## tetragonal In₂PAs (No. 115), at 4 GPa
DFT-LDA results
computed energy gap: 0.38 eV

## trigonal HfMoN₂ (No. 164), +2% biaxial strain in the (11-20) plane
r2SCAN+rVV10 results
computed energy gap: 0.00 eV

## orthorhombic Ti₂N₂IBr (No. 25)
PBE+D3(BJ) results
formation energy from the elements: -1.43 eV/atom

## tetragonal Pd₅TlSe (No. 123), on the lattice of Pd5CaSe
MACE-MPA-0 (machine-learned potential) results
frequency of the lowest Γ-point optical mode (negative values denote imaginary frequencies): 65.28 cm⁻¹

## antifluorite K2ReCl6 (Fm-3m)
DFT (PBE) results
remark: not the ground state
G_Hill: 6.23 GPa
E_VRH: 16.00 GPa
elastic tensor component C11: 19.10 GPa
elastic tensor component C12: 8.95 GPa
elastic tensor component C44: 7.15 GPa
largest atomic spin magnetic moment: 2.341 Bohr magnetons
measured: ordered moment 2.7 μB (for Re, neutron diffraction)

## orthorhombic RhCu (No. 51)
MACE-MPA-0 (machine-learned potential) results
incompressibility: 163 GPa

## trigonal Ga₃Al₃PAs₅ (No. 156), on the lattice of In3Al3PAs5
DFT (PBE) results
average distance from each atom to its closest neighbor: 2.546 Å
avg. NN distance at the Ga site (4 neighbors): 2.569 Å

## orthorhombic Ge₃SO₆ (No. 63), at 2 GPa
rev-vdW-DF2 results
computed minimum direct energy gap: 2.778 eV

## monoclinic TaNbO₅ (No. 6), +1% biaxial strain in the (001) plane
DFT (PBEsol) results
atomic volume: 14.0 A^3/atom

## tetragonal HfNbCr₂Mo₄ (No. 123), +1% uniaxial strain along [001]
r2SCAN meta-GGA results
cell parameter a: 4.411 Å
lattice constant c: 6.328 Å
calculated density: 10.24 g/cc
average distance from each atom to its closest neighbor: 2.705 Å
shortest center-to-vertex distance in the Nb coordination polyhedron: 2.696 Å
first-shell Nb bond distance (max.): 2.696 Å

## cubic ZrNi₄Zn (No. 216), +0.8% biaxial strain in the (110) plane
DFT (PBEsol) results
density of states N(E) averaged over approximately EF ± 0.2 eV: 0.622 states/eV per atom
energy difference ΔE with respect to the unstrained lattice: 1.548 meV/atom
avg. in-plane stress (+ = tension): 2.489 GPa

## tetragonal YSc₂InN₄ (No. 119), +0.75% biaxial strain in the (001) plane
r2SCAN+D3(BJ) results
energy difference ΔE with respect to the unstrained lattice: 1.627 meV/atom
avg. in-plane stress (+ = tension): 2.753 GPa

## HSnPO₃, two-dimensional structure
HSE06@PBE results
electron affinity χ: 1.64 eV

## tetragonal GeBi₂Te₄ (No. 119)
DFT (PBE) results
atomic volume: 34.0 A^3/atom
measured: GeBi2Te4 (R-3m): volume 29.61 Å³/atom (diffraction)

## orthorhombic GaAlNP (No. 25), +1% biaxial strain in the (010) plane
DFT (PBE) results
cell parameter a: 3.547 Å
unit-cell edge length b: 3.548 Å
lattice constant c: 5.000 Å
calculated density: 3.740 g/cc
average distance from each atom to its closest neighbor: 2.098 Å
shortest center-to-vertex distance in the N coordination polyhedron: 1.996 Å

## tetragonal Co₂GaAl (No. 123), +3% uniaxial strain along [110]
DFT (PBEsol) results
average transverse strain: -0.696 %